DFT results

We ran r2SCAN meta-GGA on Ac₂Ti₃Si₂O₁₃ [Cm] and found that its density is 5.65 g/cm³, its energy above competing phases is 77 meV/atom and its cohesive energy is 6.72 eV/atom. We ran DFT (PBE) on LiY₂Sn₂ [P4/mbm] and found that its volume is 26.2 Å³ per atom. When Cu₂GaI₅ [C2] is calculated with HSE06+D3, the volume is 31.4 Å³ per atom. When Cu3ScSe3 [P-31m] is calculated with r2SCAN meta-GGA, the theoretical band gap is 1.02 eV. When Y3Sc9Ge4 [P4mm] is calculated with r2SCAN meta-GGA, the density is 4.31 g/cm³, the energy above competing phases is 62 meV/atom, the cohesive energy is 4.58 eV/atom and the states at Fermi level is 0.92 per eV per atom. When vanadium(II) fluoride (VF₂) [Pbcn] is calculated with r²SCAN+U+rVV10, the volume is 12.2 Å³ per atom. As measured, VF2 (P42/mnm) has a volume of 12.44 Å³/atom (diffraction). We ran r2SCAN meta-GGA on NiCd2 [P4/mmm] and found that its formation energy is -0.01 eV per atom. We ran r²SCAN+rVV10 on RbKTe₂ [P6̄2m] and found that its theoretical least direct gap is 1.18 eV. We ran r²SCANh on NiFe₅O₈ [C2/m] and found that its band gap by r2SCANh is 0.26 eV and its excess of the least direct gap over the band gap by r2SCANh is 0.10 eV. When ZrHgZn [P6₃/mmc] is calculated with r2SCAN meta-GGA, the formation energy is -0.25 eV per atom. When BaAl₂Se₄ [Cccm] is calculated with HSE06 hybrid DFT, the theoretical band gap is 4.04 eV. We ran r2SCAN meta-GGA on YPd2Pt [P42/mmc] and found that its volume is 17.2 Å³ per atom. We ran r²SCANh on GaBS₃ [Cc] and found that its theoretical least direct gap is 3.33 eV and its density is 3.35 g/cm³. We ran r2SCAN meta-GGA on RbBeSbF6 [P21] and found that its formation energy is -2.97 eV per atom. We ran r2SCAN meta-GGA on Co5Ni [P-3m1] and found that its density is 8.97 g/cm³, its energy above competing phases is 29 meV/atom, its cohesive energy is 4.70 eV/atom and its states at Fermi level is 0.73 per eV per atom. We ran DFT (PBE) on K₂ThO₃ [C2/m] and found that its magnetic moment is 0.00 μB per atom.